Simulation summary

cubic STh (space group Fm-3m, #225); revTPSS; average volume per atom 23 Å3/atom [lab value: volume 22.80 Å³/atom (diffraction)]
trigonal EuP2Zn2 (space group P-3m1, #164); HSE06+D3; average volume per atom 19 Å3/atom
7M-Ca2O7Ta2; RPBE; average volume per atom 14 Å3/atom [lab value: Ca2O7Ta2 (Fd-3m): volume 12.67 Å³/atom (diffraction)]
O3-CoLiO2; DFT (PBEsol); average volume per atom 8 Å3/atom [lab value: volume 8.06 Å³/atom (diffraction)]
NaBO2 (space group R-3c); DFT (PBEsol); average volume per atom 11 Å3/atom [lab value: volume 11.08 Å³/atom (diffraction)]
zinc-blende HgSe (space group F-43m); r2SCAN meta-GGA; average volume per atom 30 Å3/atom [lab value: volume 28.15 Å³/atom (diffraction)]
orthorhombic InO4V (space group Cmcm, #63); PBEsol, at 300 K with vibrations, on the crystal relaxed again in that; average volume per atom 14 Å3/atom [lab value: volume 13.53 Å³/atom (diffraction)]
pyrite-type NiS2 (space group Pa-3, #205); r2SCAN meta-GGA; average volume per atom 15 Å3/atom [lab value: volume 15.33 Å³/atom (diffraction)]
AsIn; r2SCAN meta-GGA; average volume per atom 29 Å3/atom [lab value: volume 27.79 Å³/atom (diffraction)]
h-InO3Tb; r²SCANh; average volume per atom 14 Å3/atom [lab value: volume 14.14 Å³/atom (273 K, diffraction)]
fluorite-type AuGa2; optB88-vdW; average volume per atom 20 Å3/atom [lab value: volume 18.57 Å³/atom (diffraction)]
W10O29 (space group P2/m); r2SCAN meta-GGA; average volume per atom 14 Å3/atom [lab value: volume 13.67 Å³/atom (diffraction)]